Calculated properties

When a substitutional gold impurity at the titanium site in cubic SrTiO3 (Δμi = 0 for all elements, relative to the elemental phases) is calculated with HSE06 (remark: a hybrid suits this metal reservoir poorly; not checked against measurements), the formation energy with the Fermi level at midgap is 11.72 eV, the thermodynamically stable charge state at EF = E_VBM + Eg/2 is 1 e, the ΔEf(q = +1) with the Fermi energy at the VBM is 10.06 eV, the ΔEf(q = -1) with the Fermi energy at the VBM is 13.69 eV and the ΔEf(q = -3) with the Fermi energy at the VBM is 18.42 eV.
We ran DD-PBE0 on HSE06 geometries on the boron-arsenic pair (B(Ga)–As(Ga)) in GaAs (charge +1, spin 1/2, about Cs symmetry, nucleus: As with 1 As at 2.49 Å and 3 Ga at 2.49 Å, 4.15 Å from the atom with the most spin, mean of 2 alike) (remark: the isotropic part lacks core polarization) and found that its isotropic part of the ⁷⁵As hyperfine interaction is 31.5 MHz and its ⁷⁵As anisotropic HFCC (A∥ − A_iso)/2 is 26.4 MHz.
When Pt segregant at the Ta-terminated Cu(111)/WC-type TaN(0001) coincidence interface (areal solute density 1/0.66 nm⁻², commensurate 4:3 surface cells, θ = 30°, ε(TaN) = -0.6%, -0.6%) is calculated with RPBE (remark: not checked against measurements; an idealized interface, with no sites tried inside the TaN), the impurity segregation energy from substitutional solution in bulk copper, energetically most favourable site (negative if bound) is -0.43 eV.
We ran r²SCAN+rVV10 on the band of the umbrella of CH3 bonded to Ga (2 modes per cell) at the reacting site before the step O-GaMe2* + H2O → O-GaMe(OH)* + CH4 (earlier: GaMe3 binds at O-H and loses Me as CH4) on amorphous InGaZnO4 with 6.9 OH/nm² (A_cell = 1.2 nm²) (remark: such values missed their lab check in r2SCAN+rVV10; one small patch, and a learned potential made the glass) and found that its intensity-weighted harmonic frequency ΣI_iω_i/ΣI_i is 1213 cm⁻¹ and its harmonic wavenumber after deuteration (H → D) is 945 cm⁻¹.
When a substitutional mercury impurity at the magnesium site in MgO (total magnetization (μB): 0 for q = 0, 1 for q = -1) is calculated with r²SCAN (remark: such values missed their lab check), the lattice relaxation energy in charge state 0, starting from the relaxed structure of charge state -1 is 1.22 eV, the Huang–Rhys factor for lattice relaxation after the charge-state change -1 → 0, evaluated in charge state 0 is 16, the effective vibrational energy ħΩ of the charge 0 state along the 0/-1 configuration coordinate is 70 meV, the lattice relaxation energy in charge state -1, starting from the relaxed structure of charge state 0 is 1.10 eV, the Huang–Rhys factor for lattice relaxation after the charge-state change 0 → -1, evaluated in charge state -1 is 15 and the effective vibrational energy ħΩ of the charge -1 state along the 0/-1 configuration coordinate is 67 meV.
When CO adsorbed on Al-terminated γ-TiAl(110) precovered with 17.5 Al per nm² (lateral cell area: 1.37 nm²) is calculated with r²SCAN+rVV10//rev-vdW-DF2 (remark: the same calculation in rev-vdW-DF2 missed its lab check on clean surfaces; the slab's lower magnetic state isn't used), the E_ads (negative if bound) is -0.71 eV and the ΔΔE_ads vs. clean surface (positive = weaker binding) is 0.99 eV.
We ran ωB97M-V/SMD//B3LYP-D4 on the Si(OSiH3)(OH)2-OSiH3 cluster model of SiO2 at the first transition state of silicon–oxygen bond scission by OH⁻ in water (no further explicit waters, etchant at 1 mol/L, associative path; at this point: Si-O forms and H transfer) and found that its WBI of the Si–O bond to the leaving group is 0.65, its IAO-derived charge of the silicon center is 1.90 e, its leaving O atom charge (IAO) is -1.03 e and its Wiberg bond index (WBI) for the incipient Si–O bond is 0.21.
We ran optB86b-vdW on r²SCAN geometries on vacancy-assisted zirconium migration in Ti2CN [I4_1/amd, tetragonal] (ordered compound, not a random alloy, X_Ti–V_Ti pair (X = migrating atom)) (remark: the same calculation in r2SCAN missed its lab check) and found that its extrinsic diffusion activation energy (fixed vacancy concentration) is 4.53 eV.
When a Ga atom (bonded to 4 O at 1.83 to 1.87 Å) in amorphous phase of In-Ga-Zn-O with 1:3:6 cation stoichiometry (pristine, quenched model 8) is calculated with r²SCAN (remark: such values missed their lab check; a learned potential made the glass), the ⁷¹Ga quadrupolar coupling constant C_Q is 14.0 MHz and the EFG asymmetry parameter η is 0.17.
We ran r²SCAN+rVV10//rev-vdW-DF2 on the elementary step CHNH2* + * → NH2* + CH* on Al-terminated NiAl(100) (remark: the same calculation in rev-vdW-DF2 missed its lab check) and found that its activation energy (Ea) relative to the adsorbed reactant state is 0.94 eV.
When a layer of atomically adsorbed N on the CoSi(100) face terminated by both Co and Si (10.3 nitrogen atoms per square nanometer) is calculated with rev-vdW-DF2 (remark: this method missed its lab check on pure metals; the clean slab may be magnetic; metastable, as a structure with another adatom moved lies over 1 eV lower), the mean adsorption energy per N atom, N taken from gaseous NH3 minus 3/2 H2, negative if exothermic is 1.06 eV.
We ran HSE06 on r²SCAN geometries on an In atom (bonded to 5 O; 2.98 Å from the defect) at an O vacancy holding two H (charge 0; as two H on metals; the missing O was bonded to 2 In and 1 Ga; nearest metals In at 1.8 Å, In at 2.1 Å, Ga at 2.9 Å, In at 3.2 Å and In at 3.5 Å) in amorphous phase of In-Ga-Zn-O with 10:1:1 cation stoichiometry (remark: such values missed their lab check, which had only other elements; a learned potential made the glass) and found that its ¹¹⁵In quadrupolar coupling constant C_Q is 248 MHz.
We ran PBEsol ΔSCF on r²SCAN+rVV10 geometries on a C atom (bonded to O and 2 C) of intact adsorbed acetylacetone (enol) on bare Pt(111) surface (surface coverage 0.94 nm⁻²) (remark: its lab check passed, but had no case like this) and found that its C 1s core-level binding energy relative to EF (calibrated against one experimental peak) is 285.79 eV.
We ran HSE06 on a •N≡Ga3 dangling bond with an added F, near the interface of Al2SiO5 on GaN(0001) (Al2SiO5/GaN interface 2, nitrogen-polar (000-1) orientation of the GaN, 1.2 Å into the GaN) (remark: one site in one model; a lower structure may be missing; the passivant doesn't stay bonded at the defect; the defect moves or rebonds away from this site; its depth differs with its charge; this method missed its lab check) and found that its thermodynamic charge transition level ε(0/-1) referenced to the GaN valence band maximum is 0.78 eV and its thermodynamic charge transition level ε(-1/-2) referenced to the GaN valence band maximum is 2.16 eV.
We ran HSE06 on a substitutional fluorine impurity at the germanium site in GeSi3 [P-4m2, tetragonal] (chemically ordered alloy) (remark: a charge may not be stable; this method missed its lab check) and found that its E_CBM - E(−1/0) is 0.09 eV.
When the vapor-phase protonolysis MeCpPtMe3 + CH3CH2OH → Pt(CH3CH2O)(CH3)3 + MeCpH (MeCpH: 1-methylcyclopentadiene) is calculated with ωB97M-V//ωB97X-D3(BJ) (remark: this method missed its lab check on activation energies; the saddle lies below the separated products), the activation enthalpy at 298 K relative to the separated reactants on the singlet surface is 86.5 kJ/mol.
We ran RPBE on Te diffusion along the Σ5 (310)[001] symmetric tilt grain boundary in fcc Rh (remark: the same calculation in r2SCAN missed its lab check) and found that its migration barrier of the Te_Rh–V_Rh complex in the [001] direction is 1.24 eV, its migration barrier of the Te_Rh–V_Rh complex in the [1-30] direction is 1.36 eV and its migration energy of the Te interstitial or interstitialcy along [1-30] is 0.67 eV.
In experiments on CaNiIn4 (Cmcm), a = 4.401, b = 16.549, c = 7.294 Å (diffraction, on the paper's own axes). When CaNiIn4 [Cmcm, orthorhombic] is calculated with r²SCAN, the lattice parameter along the a axis is 4.4065 Å, the lattice constant b is 16.6462 Å and the c-axis length is 7.3247 Å.
We ran LAK on r²SCAN geometries on an O atom (bonded to 2 In and 1 Ga; 2.67 Å from the defect) at an O vacancy with two H 2.1 and 4.1 Å away (charge +2; as one H on metal and a hydroxyl; the missing O was bonded to 1 In and 2 Ga; the metals nearest to the vacant site are Ga at 2.4 Å, In at 2.5 Å, Ga at 2.6 Å, In at 3.2 Å and In at 3.3 Å) in amorphous phase of In-Ga-Zn-O with 3:2:1 cation stoichiometry (remark: such values missed their lab check; a learned potential made the glass) and found that its nuclear quadrupole coupling constant C_Q of ¹⁷O is 5.28 MHz.
When a C atom (bonded to H and 2 C) of intact adsorbed hexafluoroacetylacetone (enol) on bare monoclinic HfO2(001) (coverage 0.95 per nm²) is calculated with HSE06 ΔSCF on r²SCAN+rVV10 geometries (remark: its lab check passed, but had no case like this; the surface is metastable, as it has a lower form; at best metastable, as a reacted form is lower; a bond of the surface opens), the binding energy Eb of the carbon 1s level with respect to the vacuum level of the surface without adsorbates (calibrated to one measured line) is 290.48 eV.
When I migration by the interstitial mechanism in Al [Fm-3m] (at rest I takes a site of Al and pushes that atom out, under 1 bar each of HI and H2, as if the solution stayed dilute and no compound formed) is calculated with r²SCAN+rVV10 + harmonic transition-state theory on rescaled r²SCAN geometries and vibrations (remark: not checked against measurements; the small cell strains the interstitial, raising its energy; the small cell strains the saddle, raising its energy; one saddle of the network is mostly a move of host atoms, with an assumed prefactor; a lower path may have been missed; reaching this path from the most stable site may cost more), the log₁₀ of the permeability Φ (atoms m⁻¹ s⁻¹) at 100 °C is -82.7, the log₁₀ of the permeability Φ (atoms m⁻¹ s⁻¹) at 400 °C is -38.3 and the log₁₀ of the permeability Φ (atoms m⁻¹ s⁻¹) at 800 °C is -17.6.
When the gas-phase conversion of SiH3N(CH3)2 to SiH3OOH via protonolysis by H2O2 with release of HN(CH3)2 is calculated with PBE0-D3(BJ)//ωB97X-D3(BJ) (remark: the same calculation in ωB97M-V missed its lab check on activation energies), the activation enthalpy at 298 K relative to the separated reactants on the singlet surface is 36.0 kJ/mol.
We ran HSE06 on substitutional N on the O site in amorphous Ga-Zn-O (Ga:Zn = 2:1) (6-site mean, cations around the defect anion: 3 Ga and 1 Zn, EC − EF = 0, ref. ½N2 and ½O2) (remark: a learned potential made the glass; not checked against measurements, and a related check on crystals missed) and found that its formation energy in charge state -1 is 3.18 eV.
We ran ωB97M-V//ωB97X-D3(BJ) on gaseous W(CO)5(py) (name: pentacarbonyl(pyridine)tungsten) and found that its C 2p character of the excess-electron orbital in the relaxed anion is 70 %, its N 2p character of the excess-electron orbital in the relaxed anion is 26 % and its r_rms (added-electron orbital, anion at its optimized geometry) is 2.2 Å.